Compound & Space group & Case & Functional & Remark & Result & lab value \\
\hline
AuCoFe$_{2}$ & P4/mmm & (110) biaxial strain, ε = -1.5% & DFT-PBE & - & lattice constant a 3.076 Å; density 11.66 g/cm³; shortest distance from Au to its first shell of neighbours 2.666 Å; longest distance from Au to its first shell of neighbours 3.076 Å; strain normal to the (110) plane 1.100 % & - \\
cubic O$_{3}$Re & - & external pressure of 5 GPa & DFT-PBEsol & - & lattice constant a 3.745 Å; density 7.407 g/cm³; mean distance to the nearest neighbour 1.872 Å; shortest distance from O to its first shell of neighbours 1.872 Å; longest distance from O to its first shell of neighbours 1.872 Å; change in volume -1.841 % & O3Re (Pm-3m) at ambient pressure: density = 7.4 g/cm³; O3Re (cubic O3Re type, Pm-3m) at ambient pressure: a = 3.748 Å (X-ray diffraction) \\
Cu$_{2}$S$_{3}$Sn & Cc & (001) biaxial strain, ε = -2% & DFT-PBEsol & - & lattice constant a 6.473 Å; lattice constant b 11.21 Å; lattice constant c 6.715 Å; density 4.931 g/cm³; mean distance to the nearest neighbour 2.282 Å; shortest distance from Cu to its first shell of neighbours 2.252 Å & Cu2S3Sn (Cc): a = 6.66, b = 11.54, c = 6.66 Å (powder, XRD, on the paper's own axes); unstrained Cu2S3Sn (monoclinic, Cc): density = 4.708 g/cm³ (single crystal, X-ray density) \\
MoN$_{8}$Nb$_{7}$ & Pmmm & - & DFT-PBEsol & - & lattice constant a 3.094 Å; lattice constant b 6.162 Å; lattice constant c 8.741 Å; density 8.553 g/cm³; mean distance to the nearest neighbour 2.176 Å & - \\
Hf3ZrO8 & Amm2 & +0.8% uniaxial strain along [100] & DFT-PBEsol & - & lattice constant a 3.601 Å; lattice constant b 7.109 Å; lattice constant c 10.29 Å; density 9.517 g/cm³; mean distance to the nearest neighbour 2.073 Å; shortest distance from Zr to its first shell of neighbours 2.067 Å & - \\
Ge$_{2}$N$_{8}$SiSn$_{3}$ & Pm & (001) biaxial strain, ε = +1% & DFT (r2SCAN) & - & lattice constant a 8.450 Å; lattice constant b 3.248 Å; lattice constant c 8.393 Å; density 5.343 g/cm³; mean distance to the nearest neighbour 1.865 Å; shortest distance from N to its first shell of neighbours 1.730 Å & - \\
Cd$_{3}$Pd & Pm$\bar{3}$m & - & DFT-PBEsol & - & lattice constant a 4.157 Å; density 10.26 g/cm³; mean distance to the nearest neighbour 2.939 Å & - \\
KS$_{2}$Ti & R$\bar{3}$m & - & DFT-PBE & - & lattice constant a 3.659 Å; lattice constant c 21.89 Å; density 2.965 g/cm³; mean distance to the nearest neighbour 2.666 Å & - \\
perovskite BaS$_{3}$Zr & - & (010) biaxial strain, ε = -3% & DFT-PBEsol & - & lattice constant a 6.870 Å; lattice constant b 10.21 Å; lattice constant c 6.741 Å; density 4.564 g/cm³; mean distance to the nearest neighbour 2.619 Å; shortest distance from Ba to its first shell of neighbours 3.094 Å & BaS3Zr (Pnma): a = 7.06, b = 9.981, c = 7.025 Å (on the paper's own axes) \\
Fe$_{5}$NiO$_{8}$ & R$\bar{3}$m & - & DFT-PBE & not the ground state & lattice constant a 5.960 Å; lattice constant c 14.67 Å; density 5.144 g/cm³; mean distance to the nearest neighbour 1.961 Å; shortest distance from Fe to its first shell of neighbours 1.917 Å; longest distance from Fe to its first shell of neighbours 2.068 Å & - \\
Hf$_{2}$O$_{6}$Ti & Immm & - & DFT-PBE & - & lattice constant a 3.562 Å; lattice constant b 5.013 Å; lattice constant c 10.58 Å; density 8.800 g/cm³; mean distance to the nearest neighbour 2.138 Å & - \\
sinoite (N$_{2}$OSi$_{2}$) & - & (001) biaxial strain, ε = -3% & DFT-PBEsol & - & lattice constant a 8.663 Å; lattice constant b 5.356 Å; lattice constant c 4.891 Å; density 2.933 g/cm³; mean distance to the nearest neighbour 1.661 Å; shortest distance from O to its first shell of neighbours 1.624 Å & N2OSi2 (Cmc21): a = 8.891, b = 5.478, c = 4.83 Å (diffraction, on the paper's own axes); unstrained N2OSi2 (orthorhombic, Cmc21): density = 2.81 g/cm³ (theoretical density) \\
Al$_{3}$Cu$_{2}$Ir & Cmmm & (001) biaxial strain, ε = +2.4% & DFT (r2SCAN) & - & lattice constant a 4.300 Å; lattice constant b 12.86 Å; lattice constant c 2.903 Å; density 8.284 g/cm³; mean distance to the nearest neighbour 2.576 Å; shortest distance from Al to its first shell of neighbours 2.569 Å & - \\
Ga$_{3}$N$_{8}$V$_{3}$ & P$\bar{6}$ & - & DFT-PBEsol & - & lattice constant a 8.137 Å; lattice constant c 3.135 Å; density 4.378 g/cm³; mean distance to the nearest neighbour 1.789 Å & - \\
Pt3Cd3Sn2 & Pm & +2% uniaxial strain along [001] & DFT-PBEsol & - & lattice constant a 5.708 Å; lattice constant b 4.249 Å; lattice constant c 6.378 Å; density 12.47 g/cm³; mean distance to the nearest neighbour 2.708 Å; shortest distance from Sn to its first shell of neighbours 2.633 Å & - \\
Nb4VC2N3 & Cm & -3% biaxial strain in the (001) plane & DFT-PBEsol & - & lattice constant a 9.933 Å; lattice constant b 2.993 Å; lattice constant c 7.660 Å; density 8.141 g/cm³; mean distance to the nearest neighbour 2.095 Å; shortest distance from V to its first shell of neighbours 2.022 Å & - \\